Calculations on a neutral In-on-Te antisite (In_Te) in indium monotelluride (space group Fm-3m, #225) (32-atom simulation cell, Te-rich chemical potentials) with PBE (remark: doubtful: it includes the strain energy of another functional's geometry) yield a formation energy of 1.22 eV. Calculations on MoReTa2S8 (space group Cm, #8) with PET-OMat-S (machine-learned potential) (remark: doubtful: it includes the strain energy of another functional's geometry) yield a formation enthalpy of -0.90 eV per atom. Calculations on the (11-20) ZnCdBeSe3 surface (space group P3m1, #156) (4.0-Å-thick slab) with PBEsol yield an E_surf of 0.26 J/m2. Calculations on the (010) surface of Ir2Se3 (space group Pbcn) (9.5 Å film) with LAK yield a work function φ of 5.09 eV. With PBE, we obtain for a neutral C vacancy (V_C) in WC-type molybdenum monocarbide (36-atom simulation cell, Mo-rich chemical potentials) a formation energy of 1.65 eV. With SevenNet-l3i5 (machine-learned potential), we obtain for body-centered cubic strontium a cell volume per atom of 51.6 Å³ per atom. Experiment gives Sr (Fm-3m) a volume of 56.32 Å³/atom (diffraction). Calculations on a neutral N vacancy (site 1 of 2) in Li16Nb2N8O (space group R-3) (27-atom cell) with PBE yield an average outward relaxation of the first-neighbor shell around the defect of 0.100 Å and a largest displacement of a host atom of 0.268 Å. Calculations on a neutral As vacancy (V_As) (next to 1 Al and 3 Ga) in ordered Ga0.5Al0.5As (space group P3m1, #156) (biaxial ε∥ = +2.4% on (0001), 32 atoms/cell) with HSE06 (remark: doubtful) yield a total magnetic moment per cell of 0.000 μB and a maximum local spin moment of 0.000 μB. Calculations on the (0001) Cu3AgO2 surface (space group R-3m, #166) (6.1-Å-thick slab) with PBE yield an EA of 4.44 eV. Calculations on Cu5Co (space group R-3m, #166) with PBEsol yield a cell parameter a of 3.884 Å and a c-axis lattice parameter of 18.46 Å. With r2SCAN, we obtain for a Hg-on-Ga substitution (Hg_Ga) in AlGa2N3 (space group Imm2, #44) (1-in-10 replacement) a cell parameter a of 3.169 Å, a b lattice parameter of 9.521 Å, a c-axis lattice parameter of 4.514 Å, an avg. dopant–NN distance (4 neighbors) of 2.218 Å and a change in cell volume per atom of 2.746 %. Calculations on the (10-10) surface of Nb2CO (space group R-3m) (4.6 Å film) with MACE-MPA-0 (machine-learned potential) yield an E_surf of 2.17 J/m2. Calculations on HfNbCN (space group R3m) with r2SCAN yield an average DOS within approximately ±0.4 eV of the Fermi level of 0.321 states/eV per atom. With PBEsol, we obtain for Ag3LiO2 (space group R-3m, #166) a cell volume per atom of 16.1 Å³ per atom. When Ag3LiO2 (Ibam) is measured, the volume is 14.10 Å³/atom (diffraction). With PBEsol, we obtain for an In-on-Cd substitution (In_Cd) in cadmium(II) sulfide (space group I4/mmm, #139) (+3% (001) epitaxial strain, dopant fraction 1/16) a substitution energy of -0.30 eV. With PW91, we obtain for Pt substituting for Ru in IrRu (space group R-3m) (1 in 16) (remark: doubtful: it includes the strain energy of another functional's geometry) a substitution energy of 0.01 eV.